Computed values

Calculations on CuInSnSe₄ [Imma] with WC yield an average DOS within approximately ±0.4 eV of the Fermi level of 0.300 states/eV per atom.

Calculations on Ti₂TaC [P6₃/mmc] with PET-OMat-S (machine-learned potential) (remark: without LO-TO splitting) yield a maximum zone-center phonon frequency (no LO-TO splitting) of 628 cm⁻¹.

With mBJ, we obtain for Sr₂AuAsO₆ [C2/m] (-1.5% biaxial strain in the (010) plane) a calculated direct band gap of 2.563 eV.

Calculations on C₉H₉ClO₃ [P2₁] (at 0.5 GPa) with HSE06+D3(BJ) yield a calculated bandgap of 4.26 eV.

With DFT (r2SCAN), we obtain for Ta2B [I4/mcm] (+3% uniaxial strain along [100]) an atomic volume of 13.9 Å³ per atom. In the lab, unstrained Ta2B (I4/mcm) shows a volume of 13.56 Å³/atom (diffraction).

Calculations on Ag2Li2TiS4 [Aem2] with PET-OMat-S (machine-learned potential) yield a bulk modulus K of 32 GPa.

Calculations on BeAu₂SiTe₄ [I4̄2m] with MACE-MPA-0 (machine-learned potential) (remark: without LO-TO splitting) yield a maximum zone-center phonon frequency (no LO-TO splitting) of 417 cm⁻¹.

Calculations on Ca₂Nb₂SnGe [Cmcm] with r2SCAN+SOC yield an average DOS within approximately ±0.4 eV of the Fermi level of 0.611 states/eV per atom.